Computed values

Crystal, Space group, Case, measured, Method, Remark, Result
CuMnPO4, Cmcm, -, -, PBE+U, -, magnetic moment 0.0 μ_B/atom
Fe3Al (triiron aluminide), Fm-3m, -, "band gap = 0 eV (metallic, no gap)", RPBE, -, calculated E_gap 0.0 eV
ordered Mg0.5Zn0.5Ni, Fm-3m, -, -, DFT (PBEsol), -, atomic volume 12 Å^3/atom
Ta6NbC7, Immm, "+1% (001) biaxial strain, out-of-plane dimension fixed", -, DFT (r2SCAN), -, avg. NN distance r_NN 2.238 angstrom; min. C–1NN distance 2.228 angstrom; longest C–X distance (X = first-shell neighbor) 2.259 angstrom
BeCd2ZnSe4, Pm, +1.5% biaxial strain in the (100) plane, -, DFT (PBE), -, directionally averaged hole effective mass (harmonic mean) 0.278 m_0; strain energy per atom 2.920 meV/atom; mean in-plane stress (negative in compression) 1.320 GPa
InAl2GaO6, R3, "(0001) biaxial strain, ε = +2%", -, BLYP+D3(BJ), doubtful, directionally averaged hole effective mass (harmonic mean) 1.943 m_0
LuNi2B2C, I4/mmm, +3.6% biaxial strain in the (110) plane, -, DFT (PBEsol), -, atomic volume 11 Å^3/atom
Zr3VC2N2, R3m, -, -, PET-OMAD-S (machine-learned potential), -, Hill shear modulus 149.2 GPa; aggregate Young's modulus Y (VRH) 370.1 GPa; elastic tensor component C11 423.6 GPa; elastic tensor component C12 126.7 GPa; elastic tensor component C13 161.3 GPa; elastic tensor component C33 396.6 GPa
WAsBr, P-6m2, -, -, rev-vdW-DF2, -, cell length a 3.147 angstrom; c-axis lattice parameter 13.88 angstrom; volumetric mass density 9.448 g/cm3; avg. NN distance r_NN 2.640 angstrom
C11b tungsten disilicide, -, -2.4% [110] uniaxial strain, -, PET-OMAD-S (machine-learned potential), -, softest optical mode frequency at q = 0 (negative if unstable) 248.6 1/cm
ZrTa3Nb4N8, P3m1, "(0001) biaxial strain, ε = +1%", -, DFT (r2SCAN), -, atomic volume 11 Å^3/atom
KTaO3, R3m, -, "KTaO3 (Pm-3m): volume = 12.69 Å³/atom (298 K, diffraction)", DFT (PBE), -, atomic volume 13 Å^3/atom
NiFe, P-6m2, -, "NiFe (alloy, Fm-3m): saturation moment per atom = 1.64 μB (magnetic induction)", DFT (PBE), -, magnetic moment 1.5 μ_B/atom
Y3C2I, P-3m1, -, -, DFT (PBE), -, directionally averaged hole effective mass (harmonic mean) 0.349 m_0
ZnSnN2 (zinc tin nitride), Cm, -, -, DFT (PBEsol), doubtful: it includes the strain energy of another functional's geometry, total-energy difference E − E(ordered Pna21) 111.6 meV/atom
rutile VO2, P42/mnm, "-3.6% uniaxial strain along [001], other dimensions held", -, DFT (PBEsol), -, "near-Fermi-level density of states (DOS, window half-width ≈ 0.2 eV) 0.550 states/eV per atom; spin polarisation near the Fermi level 60.86 %; maximum site-projected spin moment 0.800 Bohr magnetons; strain energy per atom 18.12 meV/atom; uniaxial stress σ (positive in tension) -16.16 GPa"
ordered Ge0.5Si0.5O2, F-43m, -, -, DFT (PBE), -, calculated E_gap 3.8 eV
GaB12C2, R-3m, -1.2% [0001] uniaxial strain, -, DFT (PBEsol), -, average transverse strain 0.106 %
inverse trirutile Cr2TeO6, -, "(001) biaxial strain, ε = -0.75%", "unstrained Cr2TeO6 (tetragonal, P42/mnm): ordered moment = 2.5 μB (for Cr, neutron diffraction)", LDA+U, not the ground state, maximum site-projected spin moment 2.812 Bohr magnetons
AgTe2Se, I4/mmm, -3% uniaxial strain along [001], -, DFT (r2SCAN), -, atomic volume 26 Å^3/atom
Hg2Zn2S3Se, P3m1, -, -, hybrid DFT (HSE06), -, calculated minimum direct band gap 0.885 eV
SnHfO2S, P4/mmm, at 2 GPa, -, DFT (r2SCAN), -, cell length a 4.054 angstrom; c-axis lattice parameter 5.119 angstrom; volumetric mass density 7.130 g/cm3; avg. NN distance r_NN 2.301 angstrom; min. S–1NN distance 2.560 angstrom; longest S–X distance (X = first-shell neighbor) 2.867 angstrom
NbMoAl6, P-6m2, -, -, DFT (r2SCAN), doubtful: it includes the strain energy of another functional's geometry, ΔE_f -0.2 eV/atom
InGa3Se3S, P3m1, +1% [0001] uniaxial strain, -, DFT-LDA, -, electron effective mass m* 0.11 m_0